formula	symmetry	functional	remark	calculated electronic band gap [eV]	experiment
Am$_{3}$Mn$_{4}$O$_{12}$Y	Pm, monoclinic	HSE06	-	1.83	-
Li2PaNpO6	R-3	r2SCAN	-	1.00	-
Ba$_{3}$O$_{6}$W	R$\bar{3}$, rhombohedral	r2SCAN	-	3.44	-
F$_{6}$InNaTl$_{2}$	Fm$\bar{3}$m, cubic	HSE06	-	5.49	-
CaCuO$_{7}$V$_{2}$	P2/c, monoclinic	HSE06	-	3.62	-
CsGaTiO4	Cm	HSE06	-	5.64	-
PrPdP	P63/mmc	HSE06	4f levels left out	0.00	-
AuCa$_{4}$Pd$_{3}$	Pmm2, orthorhombic	r2SCAN	-	0.00	-
Cr$_{2}$Se$_{6}$TeTl$_{2}$	C2/m, monoclinic	r2SCAN+rVV10	-	0.24	-
Ag$_{3}$Br$_{2}$F$_{6}$Ir	C2/m, monoclinic	r2SCAN	-	0.06	-
Ca3Al2Si3	Cmcm	r2SCAN	-	0.00	-
Br$_{5}$Na$_{3}$Rb$_{2}$	C2/m, monoclinic	HSE06	-	5.23	-
Cr$_{2}$Na$_{3}$O$_{6}$V	C2/m, monoclinic	HSE06	-	2.82	-
At$_{6}$Fr$_{2}$LiTm	Fm$\bar{3}$m, cubic	HSE06	4f levels left out	3.43	-
F$_{6}$KNa$_{2}$Tl$_{3}$	C2/m, monoclinic	HSE06	-	3.68	-
Cs$_{2}$H$_{3}$Rb	I4/mmm, tetragonal	HSE06	-	3.36	-
O$_{7}$Ti$_{2}$Y$_{2}$	Cmc2$_{1}$, orthorhombic	HSE06	-	4.97	-
ZrSe5	Cmcm	HSE06	-	0.00	-
Ir$_{2}$NiRu	Pmmm, orthorhombic	HSE06	-	0.00	-
As$_{2}$K$_{2}$O$_{6}$Zr	P$\bar{3}$m1, trigonal	HSE06	-	4.72	-
BiZrIrO6	P-31c	HSE06	-	0.75	-
BaCoO$_{8}$Te$_{2}$	C2/m, monoclinic	r2SCAN+U	-	1.75	-
MoSSe$_{9}$Ta$_{4}$	R3m, rhombohedral	HSE06	-	0.00	-
OOsPPr	P4/nmm, tetragonal	HSE06	4f levels left out	0.00	-
C$_{12}$H$_{28}$Br$_{12}$Cu$_{6}$N$_{4}$Pb	R$\bar{3}$, rhombohedral	r2SCAN+rVV10	-	2.40	-
O$_{6}$Sb$_{2}$Zn	P4$_{2}$/mnm, tetragonal	HSE06	-	2.77	band gap 3.35 eV (powder, UV-vis diffuse reflectance)
AsGe$_{3}$NaP$_{2}$	Pmc2$_{1}$, orthorhombic	HSE06	-	1.70	-
CsKNi(CN)4	C2/c	HSE06	-	5.18	-
Pd$_{4}$Pt$_{3}$	C2/m, monoclinic	r2SCAN	-	0.00	-
RbCmO$_{2}$	R$\bar{3}$m, rhombohedral	HSE06	-	3.79	-
Na$_{3}$Nd$_{2}$Te$_{6}$Y	C2/m, monoclinic	HSE06	4f levels left out	1.74	-
LiNiPaS$_{3}$	P2$_{1}$/m, monoclinic	HSE06	-	0.64	-